Crystal; Symmetry; System; measured; Theory; Remark; Result
Ga₃PtTh; I4mm, no. 107; -; -; r2SCAN+rVV10; -; volume 19.2 Å³/atom
NiNaIO₆; P312, no. 149; -; -; r2SCAN+U+rVV10; -; magnetic moment 0.00 μB/atom
CrAlO₃; P2₁/m, no. 11; -; -; r²SCAN; -; "largest atomic moment 2.41 μB; magnetisation 0.00 T; lead of parallel spins over the best other order -11 meV per magnetic atom"
Ti₈Al₇SbN₁₆(301) slab; P1̄, no. 2; -; -; r²SCAN; -; surface energy 1.14 J/m2
SnSe₂ (tin diselenide); Fdd2, no. 43; -; SnSe2 (P-3m1): band gap = 1.31 eV (indirect absorption edge at 5-300 K); HSE; -; theoretical band gap 2.40 eV
FeBe; Pm-3m; no spin; -; r²SCAN; -; volume 8.7 Å³/atom
GaGd₃; Pm3̄m, no. 221; -; -; r²SCAN; -; bulk modulus 49 GPa
Au₃AgRb₂I₈; C2/c, no. 15; -; -; r2SCAN+rVV10; -; bulk modulus 16 GPa
Dion–Jacobson layered perovskite rubidium calcium tantalate(001) slab; -; -; -; r²SCAN; may be polar; surface energy 1.32 J/m2
CoB (cobalt monoboride); Pnma, no. 62; -; -; r²SCAN; another defect is cheaper; energy of the cheapest swap of two unlike atoms 5.18 eV
Sr₂IrO₄ (distrontium iridium tetroxide); I4/mmm, no. 139; -; Sr2IrO4 (I41/acd): saturation moment per atom = 0.02 μB (weak ferromagnetic net moment from canted spins); r²SCAN; the magnetic order is undecided; magnetic moment 0.13 μB/atom
SrGaAsO; P63mc; -; -; r²SCAN; -; bulk modulus 65 GPa
SrFe₂P₄O₁₄(011̄) slab; P1̄, no. 2; -; -; r2SCAN+U+rVV10; -; surface energy 0.97 J/m2
Ti4CN3; R-3m; dilute Au solute; -; r²SCAN; -; "heat of solution of Au 4.60 eV; heat of solution of Au at saturation 4.86 eV; change of volume by one atom of Au 16.3 Å³"
ordered Sn₀.₉₃₇₅Ge₀.₀₆₂₅S₂(112̄3) slab; R3̄m, no. 166; -; -; r²SCAN; -; surface energy 0.44 J/m2
ZnCa₂AsN; P2₁/m, no. 11; C_N; -; r2SCAN+rVV10, against HSE06's band edges; -; "defect's deepest level, from the nearer band edge 0.39 eV; defect's acceptor level, above the valence-band top 0.39 eV; defect's classical barrier to capture 0.55 eV; peak energy of the acceptor's emission 0.78 eV"
ZnPd₇Sm₈Sb₁₆; I4̄m2, no. 119; -; -; r²SCAN; 4f moments left out; magnetic moment 0.00 μB/atom
BiLa₃O₆; R3̄, no. 148; Coᵢ; -; the study of a defect (r2SCAN, against HSE06's band edges); -; "defect's formation energy in mid-gap, under the growth that favours it 2.62 eV; interstitial's formation energy in mid-gap, from its element 2.53 eV"
Zr2Al3C4; P63/mmc; -; -; r2SCAN+rVV10; -; magnetic moment 0.00 μB/atom
Hf₄SiN₃(101̄0) slab; P6₃/mmc, no. 194; -; -; r²SCAN; -; work function 2.96 eV
AlNi₄Fe₃; I4/mmm, no. 139; transition: Curie; -; r2SCAN linear response; -; "mean-field Curie temperature by linear response 1619 K; Curie-Weiss temperature by linear response 1552 K; magnon bandwidth by linear response 412 meV; spin-wave stiffness by linear response 514 meV Å²"
TaFeSr₂O₆; C2/m, no. 12; -; TaFeSr2O6 (alloy, Pnma): band gap = 2.08 eV (nanostructure, diffuse reflectance); HSE; -; theoretical least direct gap 3.67 eV
Sc4Mg3; I4/mmm; -; -; GGA-PBEsol; the magnetic order is undecided; "largest atomic moment 0.23 μB; magnetisation 0.10 T; size of the spin polarisation at Fermi level 22 %; lead of parallel spins over the best other order 1 meV per magnetic atom"
SbBF₈; P2₁/c, no. 14; -; -; r²SCAN; -; electronic permittivity by r2SCAN 1.94